Computed values

Ta2MoWCN (space group P2/m, #10), (2+2) SL; r²SCAN; density of states within about 0.4 eV of the Fermi level 0.445 states/eV per atom
Pt2NiPdSi4 (space group Pm), 1 + 1 superlattice; rSCAN; density of states within about 0.4 eV of the Fermi level 0.258 states/eV per atom
ordered Hf0.25Zr0.25Ti0.5N (space group Cm, #8), (1+1) SL; GGA-PBEsol; density of states within about 0.4 eV of the Fermi level 0.394 states/eV per atom
ordered Hf0.5Zr0.5STe (space group Pm, #6); LDA; density of states within about 0.4 eV of the Fermi level 0.234 states/eV per atom
PtPdTe2SeS (space group Pm, #6), (2+2) SL; GGA-PBEsol; density of states within about 0.4 eV of the Fermi level 0.364 states/eV per atom
VSnSe2S2 (space group P3m1, #156), (2+2) SL; RPBE; density of states within about 0.4 eV of the Fermi level 0.461 states/eV per atom; spin polarisation near the Fermi level 71.72 %; largest spin moment on one atom 1.139 μB
PdCo2Pt (space group C2/m); GGA-PBE; density of states within about 0.4 eV of the Fermi level 1.105 states/eV per atom; spin polarisation near the Fermi level -67.84 %; largest spin moment on one atom 1.948 μB
TaWN (space group R-3m, #166), (4+4) SL; GGA-PBEsol; density of states within about 0.4 eV of the Fermi level 0.522 states/eV per atom
Al2Ga2N2PAs (space group Pm, #6), (3+3) SL; r²SCAN; density of states within about 0.4 eV of the Fermi level 0.084 states/eV per atom
MoWN2 (space group P3m1), 4 + 4 superlattice; GGA-PBEsol; density of states within about 0.4 eV of the Fermi level 0.386 states/eV per atom
Th2Sn3Bi3 (space group R-3m, #166), (2+2) SL; r²SCAN; density of states within about 0.4 eV of the Fermi level 0.559 states/eV per atom
TiCrN2 (space group P4/nmm), 4 + 4 superlattice; GGA-PBE (remark: not the ground state); density of states within about 0.4 eV of the Fermi level 0.570 states/eV per atom; spin polarisation near the Fermi level 28.44 %; largest spin moment on one atom 2.376 μB
HgGeN2 (space group P3m1, #156); r²SCAN (remark: doubtful); density of states within about 0.4 eV of the Fermi level 0.126 states/eV per atom
CaLaPbSn5 (space group Pmmm, #47), (2+2) SL; GGA-PBE; density of states within about 0.4 eV of the Fermi level 0.477 states/eV per atom
ZrPtSi2 (space group Pmn21, #31); GGA-PBEsol; density of states within about 0.4 eV of the Fermi level 0.337 states/eV per atom
SrLaGe4 (space group P6/mmm, #191), (2+2) SL; GGA-PBE; density of states within about 0.4 eV of the Fermi level 0.476 states/eV per atom
AlInB2Sb4 (space group P-4m2), 1 + 1 superlattice; PBE+D3(BJ); density of states within about 0.4 eV of the Fermi level 0.126 states/eV per atom; shear modulus (Hill average) 34.58 GPa; Young's modulus (Hill average) 88.51 GPa; elastic constant C11 109.5 GPa; elastic constant C12 38.33 GPa; elastic constant C13 47.62 GPa
AgSn (space group R-3m, #166); PBE+D3(BJ); density of states within about 0.4 eV of the Fermi level 0.324 states/eV per atom
Ge2NbSiC2Sn2 (space group P3m1, #156), (1+1) SL; r2SCAN+rVV10; density of states within about 0.4 eV of the Fermi level 0.437 states/eV per atom
Al (aluminum); GGA-PBE; density of states within about 0.4 eV of the Fermi level 0.395 states/eV per atom; Drude plasma energy (mean over directions) 12.47 eV; resistivity times mean free path, ρλ (mean over directions) 5.002 10⁻¹⁶ Ω m²; vs measured: plasma energy 12.5 eV (298 K, intraband Drude strength, optical), product of resistivity and mean free path 7.6 10⁻¹⁶ Ω m² (single crystal, by Fuchs' model, residual resistivity against thickness)
VNbCN (space group Pm, #6); LDA; density of states within about 0.4 eV of the Fermi level 0.605 states/eV per atom
Ag4CoCuSn2 (space group Pm, #6), (2+2) SL; LDA; density of states within about 0.4 eV of the Fermi level 0.549 states/eV per atom; spin polarisation near the Fermi level -39.52 %; largest spin moment on one atom 1.189 μB
ordered PtGe0.5Si0.5 (space group Pmn21, #31); revPBE; density of states within about 0.4 eV of the Fermi level 0.265 states/eV per atom
Pd (palladium); GGA-PBE (remark: doubtful); density of states within about 0.4 eV of the Fermi level 1.619 states/eV per atom